Simulation summary

hexagonal CMo2Sn [P-6m2, no. 187] by PET-OMAD-S (machine-learned potential) → B_0 197 GPa
tetragonal Cs2F4Sr [I4/mmm, no. 139], (001) in-plane biaxial strain of -0.5% by r2SCAN (remark: without LO-TO splitting) → highest Γ-point phonon frequency 384 1/cm
Zr3PtS4Se2Te2 [P1] by r²SCAN+D3(BJ) → lowest q = 0 optical phonon frequency ν_opt (minus sign if imaginary) 45.50 1/cm
rhombohedral Br2Sr2Te [R-3m, no. 166] by rVV10 → electron effective mass m* 0.56 m₀
orthorhombic PtSSi [Pca21, no. 29], at 15 gigapascals by PBEsol → lowest q = 0 optical phonon frequency ν_opt (minus sign if imaginary) 123.7 1/cm, average ε_∞ 14.21, directionally averaged long-wavelength refractive index 3.770
rhombohedral O8Pt4Sr [R-3m, no. 166], at the lattice parameters of SrNi4O8 by r²SCAN+rVV10 → density of states N(E) averaged over approximately E_F ± 0.4 eV 0.545 states/eV per atom
PbGeCl2I2 [P-1], on the lattice of SnPbCl2I2 by HSE06 → calculated smallest direct gap 3.221 eV
EuLiSF [P4/nmm] by SevenNet-l3i5 (machine-learned potential) → lowest q = 0 optical phonon frequency ν_opt (minus sign if imaginary) 71.51 1/cm
tetragonal Ge4HfNi2Ti [P4mm, no. 99] by LDA → density of states N(E) averaged over approximately E_F ± 0.2 eV 0.690 states/eV per atom
monoclinic Cd2MgSe2Te2Zn [Cm, no. 8] by PBEsol → electron effective mass m* 0.09 m₀
orthorhombic BIn3P4 [Pmm2, no. 25] by GW (G0W0@PBE) → calculated band gap E_g 1.02 eV
Ca4SnAs [P4/mmm] by PBEsol (remark: without LO-TO splitting) → highest Γ-point phonon frequency 200 1/cm
orthorhombic CdMg3O4 [Cmmm, no. 65] by r2SCAN → electron effective mass m* 0.31 m₀
CuAu-ordered CuInS2 [P-4m2], +3% biaxial strain in the (110) plane, other dimensions held by BEEF-vdW (remark: without LO-TO splitting) → highest Γ-point phonon frequency 256 1/cm [measured: unstrained CuInS2 (I-42d): highest zone-centre phonon 328 cm⁻¹ (infrared spectroscopy)]
Ru2NiAl3 [P-3m1], +4.5% biaxial strain in the (0001) plane by LDA (remark: without LO-TO splitting) → highest Γ-point phonon frequency 391 1/cm
tetragonal dimanganese arsenide [P4/nmm, no. 129] by HSE06 (remark: doubtful) → volume 17.8 Å³ per atom [measured: volume 14.86 Å³/atom (diffraction)]
tetragonal CrMn2Ni [P4/mmm, no. 123], uniaxial strain ∥ [100]: +0.75% by MEAM (force field) (remark: without LO-TO splitting) → highest Γ-point phonon frequency 291 1/cm
hexagonal Al3Mo4 [P6/mmm, no. 191], at the lattice parameters of Nb4Al3 by HSEsol → calculated band gap E_g 0.00 eV
NbSi [P213] by WC → density of states N(E) averaged over approximately E_F ± 0.2 eV 0.510 states/eV per atom
orthorhombic PTaTi [Pmmn, no. 59] by HSE06 → density of states N(E) averaged over approximately E_F ± 0.2 eV 0.372 states/eV per atom
hexagonal GaSrZn [P63/mmc, no. 194] by PBEsol → B_0 38 GPa
tetragonal barium lead oxide [I4/mcm, no. 140] by rev-vdW-DF2 → highest Γ-point phonon frequency of the simulation cell 599.8 1/cm
SnSiAs2 [I-42d] by LDA (remark: without LO-TO splitting) → highest Γ-point phonon frequency 396 1/cm
monoclinic AuLaSe2 [C2/m, no. 12], (001) in-plane biaxial strain of -3% by r2SCAN → static k value 13.9